PBEsol predicts that RuCoNi2 (P-6m2) has an a of 2.547 Å, a cell parameter along the c axis of 8.074 Å, a ρ of 10.16 g/cm^3, an average nearest-neighbour interatomic distance of 2.474 Å and a minimum nearest-neighbour distance of 2.451 Å.
r2SCAN+rVV10 predicts that As on the S site (As<sub>S</sub>) (site 2 of 3) in Ge<sub>8</sub>S<sub>3</sub>Se<sub>5</sub> (Pm) (sublattice concentration 1/6) has an a of 4.384 Å, a b lattice parameter of 3.758 Å, a cell parameter along the c axis of 21.89 Å, an average distance from the impurity site to the 3 nearest atoms of 2.630 Å and a lattice volume change on a per-atom basis of -0.567 %.
HSE06 predicts that InAl<sub>4</sub>P<sub>2</sub>As<sub>3</sub> (Imm2) has an a of 4.016 Å, a b lattice parameter of 4.016 Å, a cell parameter along the c axis of 28.41 Å, a ρ of 3.694 g/cm^3, an average nearest-neighbour interatomic distance of 2.441 Å and a minimum nearest-neighbour distance of 2.401 Å.
PBEsol predicts that Pd substituting for Ni in ErNi4Cd (F-43m) (1 in 16) has an a of 6.947 Å, an average distance from the impurity site to the 6 nearest atoms of 2.524 Å and a lattice volume change on a per-atom basis of 1.853 %.
HSE06 gives As on the Se site (As<sub>Se</sub>) in AuGaSe<sub>2</sub> (P4<sub>2</sub>/m) (sublattice concentration 1/16) an a of 6.558 Å, a cell parameter along the c axis of 6.454 Å, an average distance from the impurity site to the 3 nearest atoms of 2.419 Å and a lattice volume change on a per-atom basis of 1.575 %.
PBEsol predicts that Pb<sub>4</sub>Se<sub>3</sub>Te (Imm2) has an a of 6.201 Å, a b lattice parameter of 12.38 Å and a cell parameter along the c axis of 6.201 Å.
r²SCAN gives Ag on the Cu site (Ag<sub>Cu</sub>) (site 5 of 5) in Sc<sub>5</sub>Cu<sub>5</sub>O<sub>13</sub> (P1) (sublattice concentration 1/10) an a of 5.745 Å, a b lattice parameter of 5.986 Å, a cell parameter along the c axis of 8.705 Å, an average distance from the impurity site to the 3 nearest atoms of 2.145 Å and a lattice volume change on a per-atom basis of 0.621 %.
r²SCAN predicts that Au on the Si site (Au<sub>Si</sub>) in β-WSi<sub>2</sub> (sublattice concentration 1/18) has an a of 4.652 Å, a cell parameter along the c axis of 6.546 Å, an average distance from the impurity site to the 10 nearest atoms of 2.671 Å and a lattice volume change on a per-atom basis of 2.144 %.
r²SCAN gives defect chalcopyrite HgGa<sub>2</sub>S<sub>4</sub> an a of 5.588 Å and a cell parameter along the c axis of 10.26 Å. When it is measured, a = 5.507, c = 10.23 Å (defect chalcopyrite, 298 K).
r²SCAN gives Ta substituting for Sc in YScCu2Ga2 (P-3m1) (1 in 6) an a of 4.245 Å, a cell parameter along the c axis of 6.777 Å, an average distance from the impurity site to the 12 nearest atoms of 2.805 Å and a lattice volume change on a per-atom basis of -0.889 %.
r²SCAN predicts that Mo substituting for Ge in α-GeTe (R3m) (1 in 16) has an a of 4.185 Å, a cell parameter along the c axis of 10.89 Å, an average distance from the impurity site to the 6 nearest atoms of 2.928 Å and a lattice volume change on a per-atom basis of -1.752 %.
r²SCAN gives Ti on the As site (Ti<sub>As</sub>) in Fr<sub>2</sub>NaAsBr<sub>6</sub> (Fm-3m) (sublattice concentration 1/4) an a of 11.15 Å, an average distance from the impurity site to the 6 nearest atoms of 2.604 Å and a lattice volume change on a per-atom basis of -0.595 %.
r2SCAN+D3(BJ) predicts that TaSn<sub>2</sub>S<sub>4</sub>Se<sub>2</sub> (P-3m1) has an a of 3.618 Å and a cell parameter along the c axis of 18.12 Å.
r²SCAN predicts that NaPb<sub>26</sub>Se<sub>27</sub> (Fm-3m) has an a of 18.47 Å.
HSE06 gives In<sub>4</sub>AlN<sub>5</sub> (I-4m2) an a of 3.430 Å, a cell parameter along the c axis of 24.33 Å, a ρ of 6.456 g/cm^3, an average nearest-neighbour interatomic distance of 2.085 Å and a minimum nearest-neighbour distance of 1.947 Å.
PBEsol predicts that a (110) slab of TiV<sub>5</sub> (~14 Å slab cut parallel to the {211} planes of the cubic parent structure) has an a of 4.980 Å, a b lattice parameter of 4.993 Å, an average nearest-neighbour interatomic distance of 2.437 Å and a thickness between the outermost atoms of 12.87 Å.
r²SCAN predicts that Cu2CdSiSSe3 (Cm) has an a of 8.001 Å, a b lattice parameter of 8.030 Å and a cell parameter along the c axis of 6.657 Å.
r²SCAN gives SrGa<sub>4</sub>O<sub>7</sub> (C2/c) an a of 13.53 Å, a b lattice parameter of 9.242 Å, a cell parameter along the c axis of 5.727 Å and an interaxial angle β in the conventional cell of 105.8 °. In experiments on it, a = 13.462, b = 9.22, c = 5.708 Å (powder XRD, on the paper's own axes).
PBEsol predicts that a (001) slab of Au<sub>3</sub>Ag<sub>4</sub> (around 12 Å in thickness) has an a of 2.794 Å, a b lattice parameter of 13.77 Å, an average nearest-neighbour interatomic distance of 2.760 Å and a thickness between the outermost atoms of 10.89 Å.
r²SCAN gives Mg on the Ag site (Mg<sub>Ag</sub>) (site 3 of 3) in PdNi<sub>2</sub>Ag<sub>3</sub>In<sub>9</sub> (P3m1) (sublattice concentration 1/9) an a of 4.624 Å, a cell parameter along the c axis of 16.60 Å, an average distance from the impurity site to the 11 nearest atoms of 2.930 Å and a lattice volume change on a per-atom basis of 0.619 %.
r²SCAN predicts that Zn substituting for Cd in Mg2CdSe2Te (Cm) (1 in 6) has an a of 7.500 Å, a b lattice parameter of 13.05 Å, a cell parameter along the c axis of 7.068 Å, an average distance from the impurity site to the 4 nearest atoms of 2.589 Å and a lattice volume change on a per-atom basis of -1.156 %.
r2SCAN+rVV10 predicts that PdSeO<sub>3</sub> (P2<sub>1</sub>/m) has an a of 3.864 Å, a b lattice parameter of 6.418 Å, a cell parameter along the c axis of 6.050 Å, a ρ of 5.192 g/cm^3, an average nearest-neighbour interatomic distance of 1.787 Å and an interaxial angle β in the conventional cell of 95.69 °. When PdSeO3 (P21/m) is measured, a = 3.888, b = 6.417, c = 6.105 Å (single crystal, 193 K, single-crystal X-ray diffraction, on the paper's own axes).
r²SCAN gives Zr on the Nb site (Zr<sub>Nb</sub>) (6-fold site) in Nb<sub>3</sub>Si<sub>2</sub> (P4/mbm) (sublattice concentration 1/18) an a of 6.744 Å, a cell parameter along the c axis of 3.523 Å, an average distance from the impurity site to the 6 nearest atoms of 2.698 Å and a lattice volume change on a per-atom basis of 0.872 %.
r²SCAN predicts that Ga<sub>6</sub>N<sub>3</sub>P<sub>2</sub>As (C222) has an a of 5.031 Å, a b lattice parameter of 14.83 Å and a cell parameter along the c axis of 5.012 Å.